Crystal	Symmetry	System	Theory	Remark	Calculated lowest direct bandgap [eV]	measured
Ba2TiSnO6	Fm-3m	-	HSE06	-	4.221	-
orthorhombic Hf₂GeSiO₈	Cmm2	-	HSE06@PBE	-	4.392	-
trigonal Sn₄Se₅S₃	P3m1	-	vdW-DF-C09	-	0.796	-
SnSiO4	F-43m	on the lattice of TiSiO4	r2SCAN	-	4.513	-
orthorhombic MoWO₆	Amm2	-	r2SCAN	-	1.733	-
trigonal ScAlN₂	P3m1	at 5 GPa	HSEsol	-	4.623	-
Bi₂Te₂Se	-	2D sheet	PBE	-	1.187	-
montroydite (HgO)	Pnma	-	PBE+D3(BJ)	doubtful	1.479	-
rocksalt GeTe	-	-	HSE06@PBE	-	0.602	-
Sc5AlN6	P31m	-	r2SCAN	-	1.116	-
zincblende GaAs	F4̄3m	-	B3LYP	-	1.492	band gap 1.42 eV (300 K, bulk)
orthorhombic MoW₃S₈	Imm2	uniaxially strained by +1.2% along [001]	GFN1-xTB (tight binding)	-	1.711	Mo0.25W0.75S2 (alloy, P63/mmc): optical gap 1.9 eV (1 layer, reflectance contrast at room temperature)
WMoO4	P-6m2	+0.5% uniaxial strain along [1-100]	PBEsol	-	1.232	-
Ge2Sb2S5	Cm	-	WC	-	0.361	-
In2GaAlO6	P-6m2	+3% biaxial strain in the (11-20) plane, other dimensions held	vdW-DF-C09	-	1.309	-
monoclinic CdHgZn₃Te₅	Cm	+3% strain along [001], no Poisson relaxation	HSE06@PBE	-	1.274	-
M'-YTaO4	P2/c	-	GW (G0W0@PBE)	-	6.126	YTaO4 (C2/c): band gap 5.0 eV (transmittance)
BiF3	Fm-3m	-	HSE06@PBE	-	6.099	-
hexagonal CaCuP	P6₃/mmc	uniaxially strained by -3% along [0001]	r2SCAN	-	1.157	-
rutile HfO₂	P4₂/mnm	uniaxially strained by +1% along [110]	GW (G0W0@LDA)	-	5.841	unstrained HfO2 (phase not stated): smallest direct gap 5.9 eV
rhombohedral Cu₃TeS₃Cl	R3m	biaxial ε∥ = +0.5%, (112̄0) plane	HSEsol	-	1.926	-
spinel LiZnNbO₄	-	biaxial ε∥ = +0.5%, (100) plane	PBEsol	-	2.987	-
Y2Al3BN6	Cm	-	GLLB-SC	-	4.223	-
wurtzite MgTe	P6₃mc	-	HSE06	-	3.290	band gap 3.49 eV (β, wurtzite, direct)